We ran BEEF-vdW on antiperovskite Co₃InN and found that its lowest optical phonon at the zone centre (negative if imaginary) is 153.4 cm⁻¹.
As measured, NiB (Cmcm) has a volume of 8.02 Å³/atom (diffraction). We ran r2SCAN meta-GGA on NiB (nickel monoboride) (Pnma, No. 62) and found that its volume is 7.9 Å³/atom.
We ran HSE06 hybrid DFT on AlB₂LaO₆ (R3̄, No. 148) and found that its computed smallest direct gap is 7.136 eV.
We ran r2SCAN meta-GGA on CSi₃ (C2/m, No. 12) ((001) in-plane biaxial strain of -0.75%) and found that its density of states within about 0.2 eV of the Fermi level is 0.184 states/eV per atom.
When PbSe₂Sn₃Te₂ (Cmmm, No. 65) is calculated with r2SCAN meta-GGA, the mean distance from Se to its 6 nearest neighbours is 3.126 Å.
We ran DFT (PBEsol) on CSc₅ (R3̄m, No. 166) and found that its volume is 20.7 Å³/atom.
When RuSi₂Zr₂ (Immm, No. 71) is calculated with BEEF-vdW, the density of states within about 0.2 eV of the Fermi level is 0.593 states/eV per atom.
We ran SOGGA on Ca₂IrZn₆ (P3̄m1, No. 164) and found that its volume is 17.3 Å³/atom.
We ran DFT (PBEsol) on ordered Cd₀.₈Hg₀.₂S (I4̄m2, No. 119) and found that its elastic constant C13 is 54.85 GPa, its elastic constant C33 is 73.27 GPa, its elastic constant C44 is 25.77 GPa, its Poisson's ratio (Hill average) is 0.371, its longitudinal speed of sound in a polycrystal is 3.942 km/s and its transverse speed of sound in a polycrystal is 1.785 km/s.
When In2Al5As4Bi3 (R3m) is calculated with PET-OMat-S (machine-learned potential) (remark: without LO-TO splitting), the highest zone-center phonon frequency is 343 cm-1.
We ran DFT (PBEsol) on AlIn₃NSb₃ (Cm, No. 8) and found that its lowest optical phonon at the zone centre (negative if imaginary) is 15.04 cm⁻¹.
We ran SevenNet-0 (machine-learned potential) on ZrTiAs2O (C2/m) (remark: without LO-TO splitting) and found that its highest zone-center phonon frequency is 569 cm-1.
When Ca4RuN4 (P-1) is calculated with r2SCAN meta-GGA, the volume is 15.2 Å³/atom.
When Ag₂S₂SiTe₂Zn (Fmm2, No. 42) is calculated with HSE06 hybrid DFT, the computed band gap is 0.67 eV.
When AgMoPt (I4mm, No. 107) is calculated with PBEsol+DMFT, the computed band gap is 0.00 eV.
We ran HSEsol on CaLaAgGa (F-43m) (on the lattice of CaLaCuGa) and found that its density of states within about 0.2 eV of the Fermi level is 0.520 states/eV per atom and its mean Fermi velocity is 5.180 10⁵ m/s.